Computed values

Cs4RhO4 (C2/m), (010)-oriented surface, film thickness 13.2 Å by AM05 -> ionization energy 2.6 eV
KTaN2 (I-42d), (110)-oriented surface, film thickness 8.2 Å by sX-LDA -> ionization energy 4.1 eV
In4AlPAs4 (I-4m2), (100) surface, 8.4 Å film by HISS -> ionization energy 5.7 eV
K2Pb2AsSb (P3m1), (11-20)-oriented surface, film thickness 4.4 Å by LDA -> ionization energy 2.8 eV
ordered Ga0.5Al0.5P (R-3m), (11-20)-oriented surface, film thickness 7.7 Å by GGA-PBEsol -> ionization energy 5.3 eV
In2Ga3P2Sb3 (Cm), (010)-oriented surface, film thickness 8.5 Å by r²SCAN -> ionization energy 5.1 eV
K2NaNbSe4 (I-42m), (100)-oriented surface, film thickness 8.0 Å by LDA (remark: doubtful: the cells may differ in a second way, such as a distortion that only some of them made, so their differences needn't come from the stated change) -> ionization energy 5.9 eV
GdCuOSe (P4/nmm), (100)-oriented surface, film thickness 3.9 Å by HSE06 -> ionization energy 4.6 eV
scandium(III) iodide (ScI3) (R-3), 2D sheet, 2-layer by HSE06+D3 -> ionization energy 6.9 eV
Ba5Bi2O2 (C2/m), (010)-oriented surface, film thickness 8.3 Å by r2SCAN+D3(BJ)-ATM -> ionization energy 2.3 eV
SnGe4 (I41/a), (110) surface, 9.8 Å film, hydrogen-capped by r²SCAN -> ionization energy 4.8 eV
ordered GeS0.5Se0.5 (Pmc21), 2D sheet, 2-layer by SCAN (remark: doubtful) -> ionization energy 4.9 eV; vs expt.: GeS0.5Se0.5 (alloy, Pnma): ionisation energy 5.6 eV (XPS)